DFT results

magnesium gallate (MgGa2O4) [Pnma, #62]; DFT (PBEsol); average volume per atom 9.5 Å3/atom
C6H10N4O [P-1, #2], at 1 gigapascals; PET-OMAD-S+D3(BJ) (machine-learned potential); average volume per atom 8.4 Å3/atom; vs observed: C6H10N4O (P-1) at ambient pressure: volume = 10.34 Å³/atom (123 K, diffraction)
HfTaGe [I4/mmm]; r2SCAN-L; average volume per atom 18.3 Å3/atom
Nb7Co [Im-3m, #229]; HSE06 hybrid DFT; average volume per atom 17.1 Å3/atom
TiNbNi2Zn2 [P-3m1, #164], +1.5% (0001) biaxial strain; r2SCAN meta-GGA; average volume per atom 13.7 Å3/atom
Zr5Ni2Rh [P-4m2, #115]; SevenNet-0 (machine-learned potential); average volume per atom 18.2 Å3/atom
hexagonal WO3 [P6/mmm]; DFT-LDA; average volume per atom 14.7 Å3/atom; vs observed: volume = 14.99 Å³/atom (diffraction)
NiAu [R-3m, #166]; SevenNet-l3i5 (machine-learned potential); average volume per atom 14.9 Å3/atom
LiTlBr2Cl2 [Cm, #8]; r2SCAN+D3(BJ); average volume per atom 26.0 Å3/atom
Ba2TlNbO6 [C2/m]; MACE-MPA-0 (machine-learned potential); average volume per atom 15.7 Å3/atom
ZnMoF6 [R-3, #148]; r2SCAN meta-GGA; average volume per atom 13.0 Å3/atom
BaSr2AlO4F [I4/mcm, #140], -1.6% (110) biaxial strain; r2SCAN+D3(BJ)-ATM; average volume per atom 14.4 Å3/atom
ordered SrCd0.5Zn0.5OTe [P3m1, #156]; SCAN+rVV10; average volume per atom 24.3 Å3/atom
C4H4Cl2 [P-1]; rVV10; average volume per atom 12.9 Å3/atom
FeCo4Ga3 [R-3m, #166], -1% (0001) biaxial strain; DFT (PBEsol); average volume per atom 11.2 Å3/atom
SrZn4Sn [F-43m]; DFT (PBEsol); average volume per atom 19.9 Å3/atom
MnFePdNi5 [P4/mmm, #123]; PET-OMat-S (machine-learned potential); average volume per atom 11.8 Å3/atom
ordered W0.5Mo0.5S2 [P-6m2, #187]; GFN1-xTB (tight binding) (remark: doubtful: it relaxed to a cell whose proportions differ from the given one's by over 8%); average volume per atom 17.3 Å3/atom
In2Ga4AlP7 [R3m], at 4.5 GPa; r2SCAN meta-GGA; average volume per atom 20.7 Å3/atom
In3AlN3Sb [P3m1, #156]; PET-OMat-S (machine-learned potential); average volume per atom 18.4 Å3/atom
Pt6GeSi2 [Cmmm, #65]; DFT (PBEsol); average volume per atom 15.7 Å3/atom
Ag3TlTiS4 [P-43m, #215]; DFT (PBEsol); average volume per atom 24.6 Å3/atom
Fe2Pt7 [P-31m, #162], +1.5% [0001] uniaxial strain; DFT (PBEsol); average volume per atom 14.5 Å3/atom
ordered Hf0.5Zr0.5B [P4/mmm, #123]; PET-MAD-S 1.6 (machine-learned potential); average volume per atom 14.4 Å3/atom